DFT results

r2SCAN predicts that gallium- and gadolinium-codoped wurtzite AlN, with 12.5% and 12.5% of cation sites occupied, respectively (fully relaxed, single Al36Ga6Gd6N48 SQS) (remark: not checked against measurements) has a lattice parameter a of 3.208 Å and a c-axis lattice constant of 5.119 Å.
r2SCAN predicts that Sn6Nb6Y (P6/mmm, #191) has a lattice parameter a of 5.781 Å and a c lattice constant of 9.602 Å. Measurements on it find a = 5.75, c = 9.5 Å (293 K, diffraction).
r2SCAN+rVV10 gives polar orthorhombic (Pca21) Hf0.5Zr0.5O2 with Ce on 6.25% of the cation sites ((111) film at +2% biaxial strain, one quasi-random Hf15Zr15Ce2O64 cell) (remark: not checked against measurements) a lattice parameter a of 5.315 Å, a lattice constant b of 5.113 Å and a c-axis lattice constant of 5.126 Å.
r2SCAN+rVV10 predicts that planar-constrained hexagonal h-AlN with 4.17% of the cations replaced by Zn and 4.17% by Hf (fully relaxed, single Al44Zn2Hf2N48 SQS) (remark: not checked against measurements) has a lattice parameter a of 3.314 Å and a c-axis lattice constant of 4.187 Å.
r2SCAN predicts that ZnRh (Pm-3m, #221) has a lattice parameter a of 2.986 Å. Experiment gives it a = 3.009 Å (X-ray diffraction).
LDA gives cubic zinc-blende GaN with 25% of the cations substituted by Zn and 25% by Hf (fully relaxed, single Ga24Zn12Hf12N48 SQS) (remark: not checked against measurements) a lattice parameter a of 4.579 Å.
HSE06 gives tellurium-doped HfO2 in the polar Pca2_1 phase, Te on 6.25% of cation sites (fully relaxed, single Hf30Te2O64 SQS) (remark: not checked against measurements) a lattice parameter a of 5.270 Å, a lattice constant b of 5.052 Å and a c-axis lattice constant of 5.074 Å.
r2SCAN+rVV10 gives perovskite SrHfO3:Ga,Ta (1 Ga_Hf + 1 Ta_Hf per 8 f.u.) (most favorable arrangement found, cell and ions relaxed, space group P-1, referred to pseudo-cubic axes a ≤ b ≤ c) (remark: not checked against measurements) a lattice parameter a of 4.039 Å, a lattice parameter b of 4.041 Å, a c lattice parameter of 4.049 Å, a V/Z of 66.09 Å³, an average cation–anion–cation bond angle between linked octahedra of 160.4 ° and a largest cell-angle deviation Δθ_max from 90° of 0.1 °.